Crystal	Space group	Case	experiment	Theory	Remark	Result
Mg$_2$SnSe$_4$	I-42m	-	-	r2SCAN	-	hole mass (harmonic mean over directions) 0.610 m_e; shear modulus (Hill average) 12.85 GPa; Young's modulus (Hill average) 33.33 GPa; elastic constant C11 37.04 GPa; elastic constant C12 17.15 GPa
C18H14O2S2	P-1	-	-	optB88-vdW	-	computed smallest direct gap 0.929 eV
Fe$_6$InSb	P4/mmm	-	-	SOGGA11	-	volume 14.8 Å³/atom
EuNiCd$_4$	Cmcm	-	-	PBE+U	-	largest spin moment on one atom 6.750 μB
C$_8$H$_{10}$ClN$_3$O	P-1	P = 0.5 GPa	C8H10ClN3O (P-1) at ambient pressure: volume 10.06 Å³/atom (150 K, diffraction)	r2SCAN+D3(BJ)	-	volume 9.6 Å³/atom
LiTi$_2$C	R-3m	-	-	RPA@PBEsol	doubtful: it includes the strain energy of another functional's geometry	energy of formation -0.36 eV/atom
Ir$_{12}$Co$_2$Ni	I4/m	biaxially strained by +1.6% in the (001) plane	-	r2SCAN	doubtful	volume 13.9 Å³/atom
Pd$_2$Bi	Cmc2$_1$	same cell size and shape as Pd$_2$Sb	-	PBEsol	-	elastic Debye temperature 226.6 K
Ga$_2$Ge$_3$S$_3$Te$_3$	R3m	-	-	r2SCAN+rVV10	-	volume 23.3 Å³/atom
MgZrN$_2$	I4$_1$/amd	-	-	PBEsol	-	energy of formation -1.54 eV/atom
LiLuNiGe	F-43m	-	-	MACE-MPA-0 (machine-learned potential)	-	longitudinal speed of sound in a polycrystal 4.686 km/s; transverse speed of sound in a polycrystal 2.713 km/s; elastic Debye temperature 363.3 K
KYNiCl$_6$	P312	-	-	PBEsol	-	volume 27.8 Å³/atom